First-principles data

When zinc-blende SiGe (F-43m) (+0.5% uniaxial strain along [110]) is calculated with r2SCAN meta-GGA, the density is 3.914 g/cm³, the mean distance to the nearest neighbour is 2.401 Å, the shortest distance from Si to its first shell of neighbours is 2.401 Å, the longest distance from Si to its first shell of neighbours is 2.405 Å and the mean transverse strain is -0.093 %. When tetragonal AgSbSn2 (#123) is calculated with r2SCAN meta-GGA, the density is 7.913 g/cm³, the mean distance to the nearest neighbour is 3.121 Å, the lattice constant a is 3.292 Å, the lattice constant c is 9.041 Å and the mean distance from the Sb site to its 12 nearest neighbours is 3.389 Å. When tetragonal Mg2Be2STe3 (#115) is calculated with r2SCAN meta-GGA, the density is 3.951 g/cm³, the mean distance to the nearest neighbour is 2.501 Å, the lattice constant a is 4.084 Å, the lattice constant c is 12.13 Å and the mean distance from the Mg site to its 4 nearest neighbours is 2.736 Å. As measured, CaGe2Zn2 (I4/mmm) has a = 4.21, c = 10.85 Å (diffraction). We ran r2SCAN meta-GGA on tetragonal CaGe2Zn2 (#139) and found that its density is 5.473 g/cm³, its mean distance to the nearest neighbour is 2.665 Å, its lattice constant a is 4.254 Å and its mean distance from the Ge site to its 5 nearest neighbours is 2.537 Å. We ran r2SCAN meta-GGA on monoclinic CuPt2 (#15) and found that its density is 17.68 g/cm³, its mean distance to the nearest neighbour is 2.700 Å, its lattice constant a is 4.699 Å, its lattice constant b is 8.199 Å, its lattice constant c is 4.688 Å and its β of the conventional cell is 109.3 °. When rhombohedral AlCuNiSr (#160) is calculated with r2SCAN meta-GGA, the density is 4.832 g/cm³, the mean distance to the nearest neighbour is 2.576 Å, the lattice constant a is 4.211 Å, the lattice constant c is 15.90 Å and the mean distance from the Al site to its 6 nearest neighbours is 2.454 Å. We ran r2SCAN meta-GGA on monoclinic Pt3Ru6NbTa2 (#12) and found that its density is 15.44 g/cm³, its mean distance to the nearest neighbour is 2.742 Å, its lattice constant a is 9.472 Å, its lattice constant b is 5.542 Å, its lattice constant c is 6.746 Å and its β of the conventional cell is 91.03 °. We ran r2SCAN meta-GGA on hexagonal Rh3NaB (#191) and found that its density is 8.203 g/cm³, its mean distance to the nearest neighbour is 2.236 Å, its lattice constant a is 5.440 Å, its lattice constant c is 5.411 Å and its mean distance from the Rh site to its 2 nearest neighbours is 2.119 Å. We ran r2SCAN meta-GGA on orthorhombic AgHg3 (#65) and found that its density is 13.19 g/cm³, its mean distance to the nearest neighbour is 2.922 Å, its lattice constant a is 5.845 Å, its lattice constant b is 7.750 Å, its lattice constant c is 3.944 Å and its mean distance from the Hg site to its 12 nearest neighbours is 3.218 Å. We ran r2SCAN meta-GGA on monoclinic Ag2PtPd5 (#10) and found that its density is 12.67 g/cm³, its mean distance to the nearest neighbour is 2.778 Å, its lattice constant a is 4.807 Å, its lattice constant b is 2.789 Å, its lattice constant c is 9.364 Å and its β of the conventional cell is 100.2 °. We ran r2SCAN meta-GGA on SbP3 (R3) and found that its density is 3.869 g/cm³, its mean distance to the nearest neighbour is 2.317 Å, its lattice constant a is 8.446 Å, its lattice constant c is 4.475 Å and its mean distance from the Sb site to its 3 nearest neighbours is 2.613 Å. When KCuSe (Cmcm) is calculated with r2SCAN meta-GGA, the density is 2.933 g/cm³, the mean distance to the nearest neighbour is 2.589 Å, the lattice constant a is 6.515 Å, the lattice constant b is 11.74 Å, the lattice constant c is 5.379 Å and the mean distance from the Se site to its 2 nearest neighbours is 2.260 Å. We ran r2SCAN meta-GGA on cubic WSrO3 (#221) and found that its density is 8.421 g/cm³, its mean distance to the nearest neighbour is 2.154 Å, its lattice constant a is 3.979 Å and its mean distance from W to its 6 nearest neighbours is 1.989 Å. We ran GGA-PBEsol on monoclinic NaC2Se2 (#12) and found that its density is 2.785 g/cm³, its mean distance to the nearest neighbour is 1.913 Å, its lattice constant a is 14.32 Å, its lattice constant b is 8.154 Å, its lattice constant c is 4.369 Å and its β of the conventional cell is 106.7 °. We ran GGA-PBEsol on triclinic CdKSbBrF5 (#1) and found that its density is 3.743 g/cm³, its mean distance to the nearest neighbour is 2.206 Å, its lattice constant a is 5.906 Å, its lattice constant b is 6.064 Å, its lattice constant c is 6.282 Å and its mean distance from the F site to its 2 nearest neighbours is 2.226 Å. We ran r2SCAN meta-GGA on hexagonal AuCuBa2 (#194) and found that its density is 5.798 g/cm³, its mean distance to the nearest neighbour is 3.018 Å, its lattice constant a is 4.619 Å, its lattice constant c is 16.59 Å, its mean distance from Cu to its 3 nearest neighbours is 2.667 Å and its mean distance from Au to its 3 nearest neighbours is 2.667 Å. We ran r2SCAN meta-GGA on TaW2Ge6 (C222) and found that its density is 11.81 g/cm³, its mean distance to the nearest neighbour is 2.633 Å, its lattice constant a is 4.898 Å, its lattice constant b is 8.422 Å, its lattice constant c is 6.711 Å and its mean distance from the W site to its 10 nearest neighbours is 2.747 Å. When cubic GaGd3O (#221) (-3.6% strain applied along the [001] axis) is calculated with GGA-PBEsol (remark: not the ground state), the density is 9.111 g/cm³, the mean distance to the nearest neighbour is 2.508 Å, the shortest distance from Gd to its first shell of neighbours is 2.265 Å, the longest distance from Gd to its first shell of neighbours is 2.368 Å and the mean transverse strain is 0.797 %. When tetragonal Hg3Mg4O7 (#139) is calculated with r2SCAN meta-GGA, the density is 7.998 g/cm³, the mean distance to the nearest neighbour is 2.111 Å, the lattice constant a is 3.193 Å, the lattice constant c is 33.02 Å and the mean distance from the Hg site to its 6 nearest neighbours is 2.432 Å. We ran GGA-PBEsol on orthorhombic Ge2Sn5C (#25) and found that its density is 5.947 g/cm³, its mean distance to the nearest neighbour is 2.412 Å, its lattice constant a is 4.074 Å, its lattice constant b is 8.492 Å, its lattice constant c is 6.060 Å and its mean distance from the Sn site to its first shell of neighbours is 2.658 Å. We ran GGA-PBEsol on orthorhombic HfCuAgSe3 (#63) and found that its density is 8.222 g/cm³, its mean distance to the nearest neighbour is 2.537 Å, its lattice constant a is 3.742 Å, its lattice constant b is 12.74 Å, its lattice constant c is 9.942 Å and its mean distance from the Ag site to its 12 nearest neighbours is 3.147 Å. We ran r2SCAN meta-GGA on orthorhombic Nb2VTiO8 (#71) and found that its density is 5.145 g/cm³, its mean distance to the nearest neighbour is 1.983 Å, its lattice constant a is 6.052 Å, its lattice constant b is 6.587 Å, its lattice constant c is 6.682 Å and its mean distance from V to its 6 nearest neighbours is 2.029 Å. We ran GGA-PBEsol on GdOH (P4/nmm) and found that its density is 8.762 g/cm³, its mean distance to the nearest neighbour is 2.292 Å, its lattice constant a is 3.322 Å, its lattice constant c is 5.986 Å and its mean distance from the H site to its 8 nearest neighbours is 2.313 Å. We ran r2SCAN meta-GGA on ZnZr (P4/nmm) and found that its density is 7.001 g/cm³, its mean distance to the nearest neighbour is 2.798 Å, its lattice constant a is 3.065 Å, its lattice constant c is 7.906 Å and its mean distance from the Zn site to its 12 nearest neighbours is 2.887 Å. We ran r2SCAN+D3(BJ) on monoclinic Sb4AsPS4 (#8) and found that its density is 4.997 g/cm³, its mean distance to the nearest neighbour is 2.437 Å, its lattice constant a is 10.78 Å, its lattice constant b is 3.914 Å, its lattice constant c is 12.47 Å and its β of the conventional cell is 114.3 °. We ran r2SCAN meta-GGA on tetragonal Zr3La6O2 (#139) and found that its density is 6.022 g/cm³, its mean distance to the nearest neighbour is 2.670 Å, its lattice constant a is 4.993 Å, its lattice constant c is 25.20 Å and its mean distance from the Zr site to its first shell of neighbours is 3.409 Å. We ran HSE06 hybrid DFT on tetragonal Ga2CuLiSe4 (#121) and found that its density is 4.845 g/cm³, its mean distance to the nearest neighbour is 2.441 Å, its lattice constant a is 5.545 Å, its lattice constant c is 11.72 Å and its mean distance from the Ga site to its 4 nearest neighbours is 2.435 Å. When trigonal AsNO (#145) is calculated with r2SCAN meta-GGA, the density is 4.425 g/cm³, the mean distance to the nearest neighbour is 1.731 Å, the lattice constant a is 4.919 Å, the lattice constant c is 5.638 Å and the mean distance from the As site to its 4 nearest neighbours is 1.741 Å. We ran r2SCAN meta-GGA on monoclinic TlRbSb2S4 (#5) and found that its density is 4.437 g/cm³, its mean distance to the nearest neighbour is 2.648 Å, its lattice constant a is 9.276 Å, its lattice constant b is 9.049 Å, its lattice constant c is 6.917 Å and its β of the conventional cell is 121.5 °. When GaIn2AlN4 (Cmmm) is calculated with HSE06 hybrid DFT, the density is 7.186 g/cm³, the mean distance to the nearest neighbour is 2.081 Å, the lattice constant a is 6.243 Å, the lattice constant b is 9.112 Å, the lattice constant c is 3.107 Å and the mean distance from the Ga site to its 6 nearest neighbours is 2.275 Å. When MgZn2Se3 (P31m) is calculated with r2SCAN meta-GGA, the density is 4.535 g/cm³, the mean distance to the nearest neighbour is 2.470 Å, the lattice constant a is 7.051 Å, the lattice constant c is 6.667 Å and the mean distance from the Se site to its 4 nearest neighbours is 2.496 Å. We ran HSE06 hybrid DFT on tetragonal BiIn2Pt4Ti4Sb (#82) and found that its density is 10.65 g/cm³, its mean distance to the nearest neighbour is 2.653 Å, its lattice constant a is 6.197 Å, its lattice constant c is 12.44 Å, its mean distance from Sb to its 4 nearest neighbours is 2.645 Å and its mean distance from Bi to its 4 nearest neighbours is 2.715 Å.